Computed values

ordered Cd0.5Zn0.5 (Pm-3m) by PET-OMat-S (machine-learned potential) -> volume 19.9 A^3/atom
TiSiC2 (P63mc) by SevenNet-0 (machine-learned potential) -> volume 11.6 A^3/atom
B2 ScAg (Pm-3m) by AM05 -> volume 19.4 A^3/atom [observed: volume 19.86 Å³/atom (diffraction)]
SnPbS2 (P4/mmm) by DFT-r2SCAN -> volume 25.7 A^3/atom
CoIr (C2/m) by DFT-PBE -> volume 12.8 A^3/atom
GaAlTe2 (P3m1) by r²SCAN+D3(BJ) -> volume 30.8 A^3/atom
platinum diselenide (Pa-3) by DFT-PBEsol -> volume 19.3 A^3/atom [observed: PtSe2 (P-3m1): volume 20.18 Å³/atom (diffraction)]
Al12P9Sb2As (Cm) by SevenNet-0 (machine-learned potential) -> volume 22.2 A^3/atom
LaNi2P2 (I4/mmm) by DFT-PBE -> volume 15.5 A^3/atom [observed: volume 15.47 Å³/atom (diffraction)]
ordered Zr0.5Ti0.5N (P-6m2) by DFT-PBEsol -> volume 10.6 A^3/atom
ordered HgSe0.5Te0.5 (P3m1) by PET-OMat-S (machine-learned potential) -> volume 33.9 A^3/atom
Ca2MgPdZn (Imm2) by PET-MAD-S 1.6 (machine-learned potential) -> volume 23.8 A^3/atom
Al2SiO5 (Cmcm) by SevenNet-0 (machine-learned potential) -> volume 9.5 A^3/atom [observed: Al2SiO5 (P-1): volume 9.14 Å³/atom (diffraction)]
yttrium(III) chloride (Pm-3m) by DFT-PBEsol -> volume 35.5 A^3/atom [observed: YCl3 (C2/m): volume 31.05 Å³/atom (diffraction)]
BiSbSe3 (Pnma) by SevenNet-l3i5+D3(BJ) (machine-learned potential) (remark: doubtful: it relaxed to a cell whose proportions differ from the given one's by over 8%) -> volume 26.9 A^3/atom
EuAl3Ga (I4mm) by PET-OMat-S (machine-learned potential) -> volume 20.8 A^3/atom
GaAl2As3 (P3m1) by PET-MAD-S 1.6 (machine-learned potential) -> volume 22.9 A^3/atom
Hf4Ni4AlSn (P4/m) by DFT-PBE -> volume 16.5 A^3/atom
ordered Ga0.2Al0.8P (I-4m2) by MACE-MPA-0 (machine-learned potential) -> volume 20.7 A^3/atom
In5Ga3Al2Sb10 (Pm) by DFT-r2SCAN -> volume 32.1 A^3/atom
CoPtCu5 (Cm) by DFT-PBEsol -> volume 11.9 A^3/atom
ordered AlP0.25As0.75 (Amm2) by PET-OMAD-S (machine-learned potential) -> volume 22.3 A^3/atom
ordered Mg0.5Cd0.5ZnSiO4 (C2/m) by DFT-r2SCAN -> volume 10.2 A^3/atom
TiTa2Co9 (Cmmm) by DFT-PBE -> volume 11.8 A^3/atom
Li2F (P-3m1) by DFT-PBE -> volume 12.3 A^3/atom
Hf2VCN2 (Imm2) by DFT-PBEsol (remark: not the ground state; doubtful) -> volume 10.8 A^3/atom
strontium tellurite (P2_1/m) by SevenNet-0+D3(BJ) (machine-learned potential) -> volume 16.3 A^3/atom [observed: SrTeO3 (C2): volume 17.89 Å³/atom (295 K, diffraction)]
Na2S3 (Cmc21) by DFT-r2SCAN -> volume 21.1 A^3/atom
thallium gallium telluride (I4/mcm) by DFT-PBEsol -> volume 29.3 A^3/atom [observed: volume 30.48 Å³/atom (diffraction)]
ordered MgSn0.5Si0.5N2 (P2_1) by DFT-r2SCAN -> volume 12.1 A^3/atom
Hf3Ta2WN6 (P-6) by SevenNet-0 (machine-learned potential) -> volume 11.9 A^3/atom
Co3Fe2Pt (Pmm2) by DFT-PBEsol -> volume 11.6 A^3/atom